Calculated properties

Crystal, Symmetry, Case, Theory, Theoretical smallest direct gap [eV], observed
Cu2InAlO4, #164, -, HSE06, 3.235, -
β-gallium sesquioxide, #12, -, HSE06@PBE, 3.660, "smallest direct gap = 4.9 eV (β, ARPES)"
Mo4SSe7, #8, at 4 gigapascals, PBE+D3(BJ), 1.079, -
tetragonal hafnium(IV) oxide, -, -, GW (G0W0@LDA), 6.678, "HfO2 (monoclinic, P21/c): smallest direct gap = 5.61 eV (powder, 300 K, diffuse reflectance)"